First-principles data

Calculations on AlInLi$_{2}$Se$_{4}$ in I$\bar{4}$ with hybrid DFT (HSE06) yield a V/N of 24.7 Å³ per atom.
Calculations on Zn$_{3}$CdSe$_{2}$Te$_{2}$ in Cm with DFT (r2SCAN) yield a lowest ω$_{opt}$(Γ) (< 0 if imaginary) of 38.75 cm⁻¹.
Measurements on unstrained RuO2 (P42/mnm) find a volume of 10.45 Å³/atom (diffraction). Calculations on RuO$_{2}$ (ruthenium oxide) in P4$_{2}$/mnm (under uniaxial strain of +1.5% in the [100] direction) with mBEEF yield a V/N of 10.4 Å³ per atom.
With hybrid DFT (HSE06), we obtain for PdIrV in P6$_{3}$/mmc (lattice parameters set to VIrCo values) a density of electronic states g(E) within roughly 0.2 eV on either side of the Fermi level of 0.423 states/eV per atom.
Calculations on NbTaPbO$_{6}$ in Cm with DFT (r2SCAN) yield an average electronic part of the relative permittivity of 4.600 and a zero-frequency electronic refractive index (directional average) of 2.145.
Calculations on RhSb in P2$_{1}$3 with r2SCAN+rVV10 (remark: doubtful: it includes the strain energy of another functional's geometry) yield a formation energy per atom of -0.29 eV atom⁻¹.
Calculations on RhMo$_{2}$Ti$_{3}$ in P4/mmm with hybrid DFT (HSE06) yield a density of electronic states g(E) within roughly 0.2 eV on either side of the Fermi level of 0.847 states/eV per atom.
Calculations on Ga$_{3}$B$_{4}$P$_{7}$ in I$\bar{4}$m2 (at a pressure of 6 GPa) with r2SCAN+rVV10 yield a V/N of 14.3 Å³ per atom.
With DFT-PBEsol, we obtain for YCsSe$_{2}$ in R3m (lattice parameters set to CsScSe$_{2}$ values) (remark: without LO-TO splitting) a highest phonon wavenumber at q = 0 (without LO–TO splitting) of 232 cm⁻¹.
Calculations on Ag$_{3}$Ir in Pm$\bar{3}$m with DFT (r2SCAN) yield an e-ph coupling constant of 0.262 and an electronic mean free path at T = 300 K of 11.60 nm.
Calculations on InB$_{2}$P$_{2}$Sb in P3m1 with revTPSS yield a formation energy per atom of 0.28 eV atom⁻¹.
Calculations on AlGa$_{3}$P$_{2}$Sb$_{2}$ in P3m1 (under uniaxial strain of -1% in the [11$\bar{2}$0] direction) with SCAN yield a density of electronic states g(E) within roughly 0.2 eV on either side of the Fermi level of 0.029 states/eV per atom.
With DFT (r2SCAN), we obtain for LiSb$_{3}$O$_{4}$Cl$_{2}$ in Amm2 (under biaxial strain of +3% in the (100) plane) a lowest ω$_{opt}$(Γ) (< 0 if imaginary) of 56.82 cm⁻¹.
Calculations on AgCs$_{2}$Cl in P4/mmm with DFT (r2SCAN) yield a m$_{e}$* of 0.39 m_0.
Calculations on PtCuTiMg in F$\bar{4}$3m with AM05 yield a density of electronic states g(E) within roughly 0.2 eV on either side of the Fermi level of 0.797 states/eV per atom and an average Fermi velocity of 3.178 10⁵ m/s.
With DFT (r2SCAN), we obtain for BiLi$_{2}$Rb in R$\bar{3}$m a V/N of 31.7 Å³ per atom.
Calculations on Ca2CdIBr5 in Cm (+2.4% uniaxial strain along [010], other dimensions held) with r2SCAN+D3(BJ) yield a strain energy per atom of 2.454 meV per atom and a uniaxial stress (+ tensile, − compressive) of 0.984 GPa.
When Co2B (I4/mcm) is measured, the volume is 8.85 Å³/atom (diffraction). Calculations on Co$_{2}$B (dicobalt boride) in I4/mcm with DFT-PBEsol yield a V/N of 8.4 Å³ per atom.
Calculations on Ga$_{2}$Tl$_{2}$Se$_{3}$Te in R3m ((0001) in-plane biaxial strain of +2.4%, no out-of-plane cell relaxation) with HSE06+D3(BJ) yield a computed electronic band gap of 0.31 eV.
With r2SCAN+SOC, we obtain for SnTaBa$_{2}$O$_{6}$ in P4/mmm (under uniaxial strain of -1.5% in the [110] direction) a density of electronic states g(E) within roughly 0.2 eV on either side of the Fermi level of 0.116 states/eV per atom, a strain energy per atom of 2.290 meV per atom and a uniaxial stress (+ tensile, − compressive) of -3.393 GPa.
Calculations on ZnNiHfMg in F$\bar{4}$3m with DFT (r2SCAN) (remark: without LO-TO splitting) yield a highest phonon wavenumber at q = 0 (without LO–TO splitting) of 286 cm⁻¹.
With r2SCAN+D3(BJ), we obtain for SiGe3N4 in Pm a V/N of 13.8 Å³ per atom.
Calculations on Al$_{3}$Ga$_{2}$P$_{4}$As in Imm2 with DFT-PBEsol yield a B$_{0}$ of 83 GPa.
With DFT (r2SCAN), we obtain for Al$_{2}$BaSe$_{4}$ in Cccm an ε(0) of 8.2.